CuAl (space group P-6m2, No. 187) by DFT-PBE => D(E) averaged from about 0.2 eV below to about 0.2 eV above E_F 0.257 states/eV per atom, mean carrier speed at the Fermi energy 8.527 10⁵ m/s, direction-averaged Drude plasma frequency 6.375 eV, ab-plane unscreened plasma frequency 6.365 eV, c-axis Drude plasma frequency 6.396 eV, orientation-averaged ρλ product 12.46 10⁻¹⁶ Ω m²
osbornite (TiN), at 1.5 GPa by DFT (r2SCAN) => D(E) averaged from about 0.2 eV below to about 0.2 eV above E_F 0.406 states/eV per atom, mean carrier speed at the Fermi energy 7.308 10⁵ m/s, direction-averaged Drude plasma frequency 7.897 eV, orientation-averaged ρλ product 5.986 10⁻¹⁶ Ω m² [measured: TiN (Fm-3m) at ambient pressure: plasma energy = 7 eV]
Nb2CSn MAX phase (space group P63/mmc) by DFT-PBE => D(E) averaged from about 0.2 eV below to about 0.2 eV above E_F 0.440 states/eV per atom
ZnPt (space group Pm-3m, No. 221) by DFT-PBE => D(E) averaged from about 0.2 eV below to about 0.2 eV above E_F 0.490 states/eV per atom
SnGe (space group F-43m) by r2SCAN+D3(BJ) => D(E) averaged from about 0.2 eV below to about 0.2 eV above E_F 0.011 states/eV per atom
Zr2HfCN2 (space group I4/mmm) by DFT-PBE => D(E) averaged from about 0.2 eV below to about 0.2 eV above E_F 0.254 states/eV per atom
NiAl2 (space group P-3m1, No. 164) by DFT-PBE => D(E) averaged from about 0.2 eV below to about 0.2 eV above E_F 0.420 states/eV per atom, mean carrier speed at the Fermi energy 5.743 10⁵ m/s
LaPt5 (space group P6/mmm, No. 191) by DFT-PBE => D(E) averaged from about 0.2 eV below to about 0.2 eV above E_F 0.744 states/eV per atom
LiRuAl2 (space group Fm-3m, No. 225), lattice parameters set to LiRuGa2 values by DFT (LDA) => D(E) averaged from about 0.2 eV below to about 0.2 eV above E_F 0.370 states/eV per atom, mean carrier speed at the Fermi energy 7.509 10⁵ m/s
CsCl-type YMg by DFT-PBE => D(E) averaged from about 0.2 eV below to about 0.2 eV above E_F 1.254 states/eV per atom, mean carrier speed at the Fermi energy 2.971 10⁵ m/s
B2 YZn, +3% strain along [001], no Poisson relaxation by DFT (r2SCAN) => D(E) averaged from about 0.2 eV below to about 0.2 eV above E_F 0.901 states/eV per atom, mean carrier speed at the Fermi energy 3.794 10⁵ m/s, direction-averaged Drude plasma frequency 4.400 eV, ab-plane unscreened plasma frequency 4.319 eV, c-axis Drude plasma frequency 4.559 eV, orientation-averaged ρλ product 12.12 10⁻¹⁶ Ω m²
Nb2AlC MAX phase by DFT (r2SCAN) => D(E) averaged from about 0.2 eV below to about 0.2 eV above E_F 0.371 states/eV per atom
AgCd (space group Pm-3m, No. 221), [111] axis strained uniaxially by -1.2% by rev-vdW-DF2 => D(E) averaged from about 0.2 eV below to about 0.2 eV above E_F 0.248 states/eV per atom, mean carrier speed at the Fermi energy 15.67 10⁵ m/s
PdZn (space group P4/mmm, No. 123), lattice parameters set to NiZn values by MS2 => D(E) averaged from about 0.2 eV below to about 0.2 eV above E_F 0.177 states/eV per atom, mean carrier speed at the Fermi energy 12.13 10⁵ m/s
MoIrCo2 (space group P4/mmm, No. 123) by DFT-PBEsol => D(E) averaged from about 0.2 eV below to about 0.2 eV above E_F 0.879 states/eV per atom, mean carrier speed at the Fermi energy 2.869 10⁵ m/s, spin polarisation near the Fermi level 9.71 %, Voigt–Reuss–Hill shear modulus 168.2 GPa, Hill-averaged Young's modulus 427.5 GPa, elastic modulus C11 487.6 GPa
Ta3Ni (space group Pm-3m, No. 221) by SCAN => D(E) averaged from about 0.2 eV below to about 0.2 eV above E_F 1.124 states/eV per atom, mean carrier speed at the Fermi energy 3.742 10⁵ m/s
rock-salt YS (space group Fm-3m), at 1 GPa by LDA (VWN) => D(E) averaged from about 0.2 eV below to about 0.2 eV above E_F 0.433 states/eV per atom, mean carrier speed at the Fermi energy 9.104 10⁵ m/s
HfWTiC (space group P-6m2, No. 187) by DFT-PBE => D(E) averaged from about 0.2 eV below to about 0.2 eV above E_F 0.948 states/eV per atom
Ge2SiC (space group P-4m2, No. 115), biaxially strained by -3% in the (001) plane by DFT (r2SCAN) => D(E) averaged from about 0.2 eV below to about 0.2 eV above E_F 0.055 states/eV per atom, E_strain 22.37 meV atom⁻¹, half-trace of the in-plane stress tensor (compression negative) -7.421 GPa
hcp Cd by DFT (r2SCAN) => D(E) averaged from about 0.2 eV below to about 0.2 eV above E_F 0.205 states/eV per atom, mean carrier speed at the Fermi energy 15.02 10⁵ m/s
Ti (space group P6/mmm, No. 191), at 4 GPa by DFT-PBEsol => D(E) averaged from about 0.2 eV below to about 0.2 eV above E_F 0.945 states/eV per atom, mean carrier speed at the Fermi energy 2.404 10⁵ m/s, direction-averaged Drude plasma frequency 3.490 eV, ab-plane unscreened plasma frequency 3.478 eV, c-axis Drude plasma frequency 3.516 eV, orientation-averaged ρλ product 12.69 10⁻¹⁶ Ω m² [measured: Ti (P63/mmc) at ambient pressure: plasma energy = 2.52 eV (Drude fit by eye to infrared optical constants)]
AlB2-type YB2 (space group P6/mmm, No. 191), at 12 GPa by DFT (r2SCAN) => D(E) averaged from about 0.2 eV below to about 0.2 eV above E_F 0.281 states/eV per atom, mean carrier speed at the Fermi energy 6.541 10⁵ m/s, direction-averaged Drude plasma frequency 5.377 eV, ab-plane unscreened plasma frequency 5.620 eV, c-axis Drude plasma frequency 4.854 eV, orientation-averaged ρλ product 11.59 10⁻¹⁶ Ω m²
δ-AuSn (space group P63/mmc), +1.6% biaxial strain in the (11-20) plane, other dimensions held by DFT-PBEsol => D(E) averaged from about 0.2 eV below to about 0.2 eV above E_F 0.337 states/eV per atom, mean carrier speed at the Fermi energy 11.37 10⁵ m/s, direction-averaged Drude plasma frequency 7.261 eV, orientation-averaged ρλ product 11.13 10⁻¹⁶ Ω m², half-trace of the in-plane stress tensor (compression negative) 2.941 GPa
NbW2 (space group I4/mmm, No. 139) by DFT (r2SCAN) => D(E) averaged from about 0.2 eV below to about 0.2 eV above E_F 0.376 states/eV per atom, mean carrier speed at the Fermi energy 8.421 10⁵ m/s, direction-averaged Drude plasma frequency 6.918 eV, ab-plane unscreened plasma frequency 7.133 eV, c-axis Drude plasma frequency 6.466 eV, orientation-averaged ρλ product 9.730 10⁻¹⁶ Ω m²